Simulation summary

formula & space group & system & theory & volume [Å³ per atom] & expt. \\
\hline
PdSn & Pnma & -1% biaxial strain in the (100) plane & r2SCAN & 19 & unstrained PdSn (Pnma): volume 18.74 Å³/atom (diffraction) \\